DFT results

Crystal; Space group; System; Functional; Remark; Result; expt.
monoclinic ordered Na0.5Cs0.5LaTe2; P2/m; -; PBEsol; -; "lowest optical phonon frequency at Γ (imaginary shown as negative) 30.44 cm^-1; ε∞ (isotropic average) 6.669; polarization-averaged long-wavelength refractive index 2.582"; -
tetragonal Nb3Te2; I4/mmm; -; r2SCAN+D3(BJ); -; lowest optical phonon frequency at Γ (imaginary shown as negative) 50.28 cm^-1; -
RuPd2NiGe2; P-4m2; +1.5% uniaxial strain along [001], other dimensions held; HSE06; -; lowest optical phonon frequency at Γ (imaginary shown as negative) 77.53 cm^-1; -
tetragonal SrSn2S3; I4/mmm; -; PBEsol; -; "lowest optical phonon frequency at Γ (imaginary shown as negative) -47.02 cm^-1; power reflection coefficient at 589 nm 46.99 %; index of refraction n for 589 nm light 3.914; optical constant k at λ = 589 nm 2.321; index of refraction n for 193 nm light 1.391; optical constant k at λ = 193 nm 2.017"; -
tetragonal Co2NiAl; P4/mmm; at 12 GPa; LDA; -; lowest optical phonon frequency at Γ (imaginary shown as negative) 211.5 cm^-1; -
tetragonal SnSe2 (tin diselenide); I-42d; -1.5% uniaxial strain along [110]; HSE06; -; lowest optical phonon frequency at Γ (imaginary shown as negative) 41.43 cm^-1; -
cubic AuGeSb; P213; on the lattice of AuSnSb; PBEsol; -; lowest optical phonon frequency at Γ (imaginary shown as negative) 45.86 cm^-1; -
tetragonal Al3As2Sb; I-4m2; +1.5% biaxial strain in the (110) plane; r2SCAN; -; "lowest optical phonon frequency at Γ (imaginary shown as negative) 78.05 cm^-1; average κL at 300 K 46.47 W m⁻¹ K⁻¹; lattice thermal conductivity perpendicular to the c axis at 300 K 53.05 W m⁻¹ K⁻¹; isotopically pure lattice thermal conductivity κ_pure at 300 K, averaged over x, y and z 47.51 W m⁻¹ K⁻¹"; -
tetragonal ordered Mg0.5Cd0.5PtIn; P-4m2; -; PET-OMAD-S (machine-learned potential); -; lowest optical phonon frequency at Γ (imaginary shown as negative) 67.83 cm^-1; -
tetragonal ordered NaIn0.5Ga0.5Se2; I-4; -; LDA; -; lowest optical phonon frequency at Γ (imaginary shown as negative) 46.09 cm^-1; -
tetragonal NbPtSi2; P4/nmm; -; PET-OMat-S (machine-learned potential); -; lowest optical phonon frequency at Γ (imaginary shown as negative) -29.88 cm^-1; -
CaAgSb; F-43m; -; r2SCAN; -; lowest optical phonon frequency at Γ (imaginary shown as negative) 116.8 cm^-1; -
monoclinic CdZn2SSe2; Cm; +3% uniaxial strain along [100], other dimensions held; r2SCAN; -; "lowest optical phonon frequency at Γ (imaginary shown as negative) 56.04 cm^-1; ε∞ (isotropic average) 6.215; polarization-averaged long-wavelength refractive index 2.493"; -
BaCuSiGe2; I4mm; -; PET-OMat-S (machine-learned potential); -; lowest optical phonon frequency at Γ (imaginary shown as negative) 103.3 cm^-1; -
orthorhombic Mg2HgSTe2; Imm2; -; PBEsol; -; lowest optical phonon frequency at Γ (imaginary shown as negative) 24.43 cm^-1; -
orthorhombic WMo2Ru5; Fmm2; -; PBEsol; -; "lowest optical phonon frequency at Γ (imaginary shown as negative) 99.64 cm^-1; dimensionless electron–phonon coupling λel-ph 0.612; electronic mean free path at T = 300 K 4.273 nm"; -
ZrTiTa4Mo6; C2/m; -; HSE06; -; lowest optical phonon frequency at Γ (imaginary shown as negative) 101.4 cm^-1; -
PbSnZn2Te4; C2/m; -; LDA; -; lowest optical phonon frequency at Γ (imaginary shown as negative) 23.78 cm^-1; -
tetragonal ordered Mg0.25Cd0.25Hg0.5Se; I-42m; -; LDA; -; lowest optical phonon frequency at Γ (imaginary shown as negative) 13.64 cm^-1; -
tetragonal TiAu4; I4/m; +0.8% biaxial strain in the (110) plane; PET-OMAD-S (machine-learned potential); -; lowest optical phonon frequency at Γ (imaginary shown as negative) 70.47 cm^-1; -
Cd3HgS2Te2; P3m1; -; N12; -; lowest optical phonon frequency at Γ (imaginary shown as negative) 20.68 cm^-1; -
rhombohedral In5N3Sb2; R-3m; on the lattice of In5N3As2; r2SCAN; -; lowest optical phonon frequency at Γ (imaginary shown as negative) 50.75 cm^-1; -
NaHf2N3; P-3m1; +1% biaxial strain in the (0001) plane, other dimensions held; r2SCAN; -; lowest optical phonon frequency at Γ (imaginary shown as negative) 66.08 cm^-1; -
RuNiSn4; R-3m; -; r2SCAN; -; lowest optical phonon frequency at Γ (imaginary shown as negative) 70.64 cm^-1; -
trigonal Al3B3As4Sb2; P3m1; +1.5% biaxial strain in the (0001) plane; SG4; -; lowest optical phonon frequency at Γ (imaginary shown as negative) 36.73 cm^-1; -
tetragonal LaLuCu2O2Se2; P4mm; -; PBEsol; -; lowest optical phonon frequency at Γ (imaginary shown as negative) 55.78 cm^-1; -
ScInN2; R3m; -; LDA; -; lowest optical phonon frequency at Γ (imaginary shown as negative) 107.0 cm^-1; -
orthorhombic ordered Rb0.5Na0.5Mg0.25Zn0.75As; Fmm2; -; HSE06; -; lowest optical phonon frequency at Γ (imaginary shown as negative) 68.41 cm^-1; -
3R-WS2; R3m; -0.5% uniaxial strain along [11-20]; rev-vdW-DF2; -; "lowest optical phonon frequency at Γ (imaginary shown as negative) 290.9 cm^-1; average κL at 300 K 120.4 W m⁻¹ K⁻¹; lattice thermal conductivity perpendicular to the c axis at 300 K 179.0 W m⁻¹ K⁻¹; lattice thermal conductivity κL along c at 300 K 3.136 W m⁻¹ K⁻¹; isotopically pure lattice thermal conductivity κ_pure at 300 K, averaged over x, y and z 164.0 W m⁻¹ K⁻¹"; unstrained WS2 (P63/mmc): thermal conductivity = 53 W/(m K) (bilayer), thermal conductivity = 124 W/(m K) (in the basal plane, 295 K), thermal conductivity = 1.7 W/(m K) (along c, 295 K)
tetragonal SrAl2SnSi; I4mm; -; PET-OMAD-S (machine-learned potential); doubtful: it relaxed to a cell whose proportions differ from the given one's by over 8%; lowest optical phonon frequency at Γ (imaginary shown as negative) 84.58 cm^-1; -
YPdP; F-43m; -; PET-OMAD-S+D3(BJ) (machine-learned potential); -; "lowest optical phonon frequency at Γ (imaginary shown as negative) 191.2 cm^-1; average κL at 300 K 6.246 W m⁻¹ K⁻¹; isotopically pure lattice thermal conductivity κ_pure at 300 K, averaged over x, y and z 6.282 W m⁻¹ K⁻¹"; -
Ba2Mn4PbGe3; Amm2; -; r2SCAN; doubtful: it relaxed to a cell whose proportions differ from the given one's by over 8%; lowest optical phonon frequency at Γ (imaginary shown as negative) 55.73 cm^-1; -